crystal, space group, case, functional, calculated max. energy gap near E_F [eV], calculated HOMO-LUMO gap [eV], lab value
Ga₄AlB₃N₈, "Pmm2, no. 25", "Cd atom occupying a Ga lattice site (site 2 of 3), sublattice concentration 1/8", PBE, 2.131, 0.000, -
ordered W₀.₅Mo₀.₅SSe, "Pm, no. 6", "Sb atom occupying a Se lattice site (site 1 of 4), sublattice concentration 1/8", PBE+D3(BJ), 0.635, 0.000, "W0.5Mo0.5SSe (alloy, P63/mmc): optical gap 1.74 eV (nanostructure, UV-Vis absorbance)"